Simulation summary

TaNb2Ru9 (space group Cmmm)
functional: r²SCAN
volume: 14.6 Å³/atom

t-ZrO2
functional: DFT-LDA
volume: 10.8 Å³/atom
observed: volume 11.16 Å³/atom (diffraction)

cubic SnRuBa2O6 (space group Fm-3m)
functional: MACE-MPA-0 (machine-learned potential)
volume: 14.2 Å³/atom

rhombohedral InScN2 (space group R-3m)
functional: GGA-PBE
volume: 12.3 Å³/atom

TiSiC2 (space group R3m)
functional: GGA-PBE
volume: 11.9 Å³/atom

tetragonal FeAg2NaO3 (space group P4_2/mnm)
functional: PBE+U
volume: 14.5 Å³/atom

trigonal Al2PAs (space group P3m1)
functional: revPBE
volume: 22.6 Å³/atom

Te (space group Pm-3m)
functional: GGA-PBEsol
volume: 31.3 Å³/atom
observed: Te (P3121): volume 34.00 Å³/atom (diffraction)

pyrite-type NiS2
functional: MACE-MPA-0 (machine-learned potential)
volume: 14.7 Å³/atom
observed: volume 15.24 Å³/atom (135 K, diffraction)

cubic InY3C (space group Pm-3m), under biaxial strain of +1.2% in the (110) plane
functional: PET-OMat-S (machine-learned potential)
volume: 24.3 Å³/atom

trigonal WTaS2Se2 (space group P3m1)
functional: PBE+D3(BJ)
volume: 19.3 Å³/atom

tetragonal Sn2ScKO6 (space group P4/mmm)
functional: GGA-PBE
volume: 13.2 Å³/atom

orthorhombic Ga2Zn2Au (space group Ccc2), under biaxial strain of -0.5% in the (010) plane
functional: MACE-MPA-0 (machine-learned potential)
remark: doubtful: it relaxed to a cell whose proportions differ from the given one's by over 8%
volume: 18.2 Å³/atom

tetragonal ScGaN2 (space group P4/mmm)
functional: GGA-PBE
volume: 10.8 Å³/atom

cubic Fe3Mo3N (space group Fd-3m), uniaxially strained by -3% along [110]
functional: GGA-PBE
remark: not the ground state; doubtful
volume: 11.8 Å³/atom

vacancy-ordered double perovskite SnCs2I6, uniaxially strained by -2% along [001]
functional: PBE+D3(BJ)
volume: 44.3 Å³/atom
observed: unstrained SnCs2I6 (Fm-3m): volume 43.67 Å³/atom (293 K, diffraction)